Formula; Symmetry; Case; Method; Calculated bandgap [eV]; observed
GaInSSe; P3m1; +3% biaxial strain in the (0001) plane, other dimensions held; HSE06@PBE; 0.89; -
Ru5Ni3Ag2; Cmmm; on the lattice of Ru5Pt3Ag2; RPBE; 0.00; -
AlTiCN; R3m; -; GGA-PBEsol; 0.00; -
Pb4S3Se; C2/m; -; GGA-PBE; 0.48; -
zinc-blende AlAs; F-43m; -; GW (G0W0 from PBE); 2.06; band gap = 2.16 eV (cubic, indirect)
Hf2TiSiO8; I-4m2; -; GGA-PBEsol; 3.78; -
SSeW; P-6m2; on the lattice of ReSSe; GGA-PBE; 0.82; SSeW (P3m1): optical gap = 1.89 eV (film, 1 layer, 4 K, reflectance contrast and photoluminescence)
2H-plumbous iodide; P-3m1; -1.5% biaxial strain in the (0001) plane; GW (G0W0 from LDA); 3.12; unstrained PbI2 (hexagonal, P-3m1): band gap = 2.32 eV (298 K)
AlIn3N4; P3m1; -; PW91; 0.32; -
Al2CaGe2; P-3m1; -; optB88-vdW; 0.00; -
AlGaN2; Pmn2_1; -; GGA-PBEsol; 2.90; -
BiLaLu2O6; Pm; -; HSE06@PBE; 4.24; -
Ni3Au3Sn2; R-3m; +2% biaxial strain in the (10-10) plane; GGA-PBEsol; 0.00; -
TiSb (titanium monoantimonide); P6_3/mmc; started as wurtzite; r²SCAN; 0.00; -
anti-Ruddlesden-Popper Ba4OSb2; I4/mmm; -; HSE06@PBE; 1.21; -
TiO2 (titanium(IV) oxide); P3_121; -0.8% uniaxial strain along [1-100]; HSEsol; 4.96; unstrained TiO2 (anatase, I41/amd): band gap = 3.23 eV
GeRu4Sn; P-6m2; -; GGA-PBEsol; 0.00; -
Ge5N8Si; I-4; +2.4% biaxial strain in the (001) plane, other dimensions held; DFT-LDA; 1.79; -
STeTi; -; free-standing 2D crystal, +1.5% uniaxial strain in its plane, at right angles to a shortest lattice vector; revPBE; 0.00; -
Cs2GeCl6; Fm-3m; -2.25% biaxial strain in the (001) plane; GGA-PBE; 2.09; -
HfO4Sn; F-43m; -; HSE03; 5.21; -
In3GaSe2S2; R3m; +0.8% biaxial strain in the (0001) plane; rev-vdW-DF2; 0.23; -
SiSn; P63/mmc; -; GGA-PBE; 0.29; -
antifluorite dipotassium monoxide; -; +1.6% uniaxial strain along [111], other dimensions held; GGA-PBEsol; 1.79; -